{"compound": "AlCu4Zn", "space_group": "P-1", "method": "PET-OMat-S (machine-learned potential)", "G_H [GPa]": 40.04, "VRH-averaged elastic modulus E [GPa]": 108.4, "Voigt-Reuss-Hill Poisson ratio ν_VRH": 0.354, "isotropic aggregate V_P [km/s]": 4.823, "isotropic aggregate V_S [km/s]": 2.294, "Debye characteristic temperature from elastic data [K]": 330.1}
{"compound": "HfN", "space_group": "P63/mmc", "system": "-0.75% uniaxial strain along [0001]", "method": "r2SCAN", "remark": "doubtful", "mean Fermi speed [10⁵ m/s]": 5.130}
{"compound": "Pt2S4Se2Sn", "space_group": "P3m1", "system": "+1.5% (0001) biaxial strain, out-of-plane dimension fixed", "method": "r2SCAN+D3(BJ)", "energy difference ΔE with respect to the unstrained lattice [meV/atom]": 6.195, "average in-plane stress (tensile positive) [GPa]": 3.158}
{"compound": "C10H12N2O8S2", "space_group": "P-1", "system": "at 1.5 GPa", "method": "PET-OMAD-S+D3(BJ) (machine-learned potential)", "remark": "without LO-TO splitting", "ω_max(Γ) [cm^-1]": 3175}
{"compound": "GeTe3", "space_group": "P4/mmm", "method": "MACE-MPA-0 (machine-learned potential)", "V/N [Å3/atom]": 30.1}
{"compound": "Cu4In3Sn3", "space_group": "P3m1", "method": "r2SCAN", "electronic DOS in a window of about ±0.2 eV centered on the Fermi energy [states/eV per atom]": 0.282}
{"compound": "O2Si", "space_group": "P6322", "system": "uniaxial strain ∥ [0001]: -0.8%", "method": "r2SCAN", "V/N [Å3/atom]": 15.7, "expt.": "unstrained O2Si (P3121): volume = 12.62 Å³/atom (diffraction)"}
{"compound": "CoCu8NiPt4", "space_group": "P2/m", "method": "PBEsol", "ΔH_f [eV per atom]": -0.03}
{"compound": "Ir4Ni5Ru", "space_group": "P3m1", "method": "AM05", "total magnetic moment per atom [Bohr magnetons per atom]": 0.21}
{"compound": "Si4CSn3", "space_group": "R3m", "method": "MS1", "electronic DOS in a window of about ±0.2 eV centered on the Fermi energy [states/eV per atom]": 0.095}
{"compound": "AlCTa2 MAX phase", "method": "optB88-vdW", "ΔH_f [eV per atom]": -0.60}
{"compound": "O4Pb2Tc", "space_group": "I4/mmm", "method": "PBEsol+DMFT", "theoretical bandgap energy [eV]": 0.00}
{"compound": "Ag2CdLa2Zn", "space_group": "P-3m1", "method": "MACE-MPA-0 (machine-learned potential)", "G_H [GPa]": 20.72, "VRH-averaged elastic modulus E [GPa]": 54.72, "C11 [GPa]": 99.21, "C12 [GPa]": 53.26, "C13 [GPa]": 35.66, "C33 [GPa]": 49.98}
{"compound": "ScSbS", "space_group": "P4/nmm", "method": "LDA", "remark": "doubtful: the k-mesh, or the interpolation on it, may be too coarse", "electronic DOS in a window of about ±0.2 eV centered on the Fermi energy [states/eV per atom]": 0.084}
{"compound": "PdSe6Ta2", "space_group": "C2/m", "method": "r2SCAN+D3(BJ)", "V/N [Å3/atom]": 22.1}
{"compound": "Al5As2N3", "space_group": "C2", "method": "r2SCAN+D3(BJ)-ATM+SOC", "V/N [Å3/atom]": 14.2}
{"compound": "NbMo3Se6Te2", "space_group": "P3m1", "system": "+1.6% biaxial strain in the (0001) plane", "method": "r2SCAN+rVV10", "remark": "doubtful: the average over energy may be far from the value at the Fermi level itself, and can even change the other way", "electronic DOS in a window of about ±0.4 eV centered on the Fermi energy [states/eV per atom]": 0.240}
{"compound": "Pb2Y2ZnW2O12", "space_group": "R-3", "method": "SevenNet-l3i5 (machine-learned potential)", "V/N [Å3/atom]": 13.3}
{"compound": "ordered Sr0.25Ca0.75Mg", "space_group": "P4/mmm", "method": "PBEsol", "electronic DOS in a window of about ±0.2 eV centered on the Fermi energy [states/eV per atom]": 0.883, "G_H [GPa]": 14.58, "VRH-averaged elastic modulus E [GPa]": 36.56, "C11 [GPa]": 52.44, "C12 [GPa]": 2.25, "C13 [GPa]": 19.91}
{"compound": "BiNbO6Pb2", "space_group": "C2/m", "method": "WC", "ΔH_f [eV per atom]": -1.77}
{"compound": "CoFeMnNi5", "space_group": "Amm2", "method": "optB88-vdW+SOC", "electronic DOS in a window of about ±0.2 eV centered on the Fermi energy [states/eV per atom]": 0.803, "highest spin magnetic moment among all atomic sites [μB]": 3.155, "largest magnitude of the atomic orbital moment μ_L [μB]": 0.062}
{"compound": "AmI2", "space_group": "P21/c", "method": "HISS", "highest spin magnetic moment among all atomic sites [μB]": 6.740}
{"compound": "Pu3Si2", "space_group": "P4/mbm", "method": "rev-vdW-DF2+U", "electronic DOS in a window of about ±0.2 eV centered on the Fermi energy [states/eV per atom]": 3.564, "degree of spin polarisation around E_F [%]": 76.72, "highest spin magnetic moment among all atomic sites [μB]": 5.200}
{"compound": "CaNiSi2", "space_group": "P63/mmc", "method": "HISS", "isotropic aggregate V_S [km/s]": 3.652, "Debye characteristic temperature from elastic data [K]": 468.0}